{"compound": "Zr4Al3C6", "space_group": "P63/mmc", "system": "+3% axial strain along [0001] at fixed cross-section", "method": "PBEsol", "N(E) within ~0.4 eV of EF [states/eV per atom]": 0.102, "strain energy [meV/atom]": 11.92, "uniaxial stress (tension positive) [GPa]": 10.46}
{"compound": "HfS2", "space_group": "P21/c", "method": "r2SCAN", "remark": "without LO-TO splitting", "top zone-centre optical mode [1/cm]": 405, "measured": "HfS2 (P-3m1): highest zone-centre phonon 338 cm⁻¹ (Raman at room temperature)"}
{"compound": "TaNbN2", "space_group": "P-6", "system": "uniaxial strain ε = +3% along [0001]", "method": "PBE+rVV10L", "N(E) within ~0.4 eV of EF [states/eV per atom]": 0.137}
{"compound": "Hf2TiSe6", "system": "sheet, +2% uniaxial strain along a shortest lattice vector, other dimensions held", "method": "PBEsol", "remark": "doubtful: the gap is so narrow that the bands may be crossed or inverted", "computed smallest direct gap [eV]": 0.073}
{"compound": "Ru2FeNi", "space_group": "C2/m", "system": "+1.2% biaxial strain in the (001) plane", "method": "PBE", "N(E) within ~0.2 eV of EF [states/eV per atom]": 1.178, "mean Fermi speed [10⁵ m/s]": 3.489, "DOS spin polarization near EF [%]": -6.48, "maximum spin magnetic moment on a single atom [Bohr magnetons]": 2.178}
{"compound": "ScSb3Se4Te2", "space_group": "R3m", "system": "uniaxial strain ε = +2% along [0001]", "method": "MACE-MPA-0+D3(BJ) (machine-learned potential)", "average volume per atom [Å³/atom]": 27.6}
{"compound": "Hf2SnSiO8", "space_group": "I-4m2", "method": "PBEsol", "computed VBM–CBM gap [eV]": 3.52}
{"compound": "TaSSe", "system": "ultrathin sheet, isotropic in-plane strain of +2%", "method": "PBE", "computed VBM–CBM gap [eV]": 0.00}
{"compound": "diantimony trisulfide", "space_group": "R-3m", "method": "LDA (VWN)", "remark": "doubtful: the gap is so narrow that the bands may be crossed or inverted", "computed VBM–CBM gap [eV]": 0.12, "measured": "Sb2S3 (Pnma): band gap 1.78 eV (direct)"}
{"compound": "SnSeTe", "space_group": "P-6m2", "method": "PBEsol", "computed VBM–CBM gap [eV]": 0.00}
{"compound": "aluminium monoselenide", "system": "ultrathin sheet, uniaxial Δa/a0 = +0.75%, with a the shortest lattice vector", "method": "LDA", "reciprocal of the direction-averaged inverse hole effective mass [mₑ]": 0.726, "strain energy [meV/atom]": 0.371, "in-plane uniaxial stress (+ tensile, − compressive) [N/m]": 0.333}
{"compound": "LaNbO3", "space_group": "Pm-3m", "method": "LDA", "computed VBM–CBM gap [eV]": 0.00}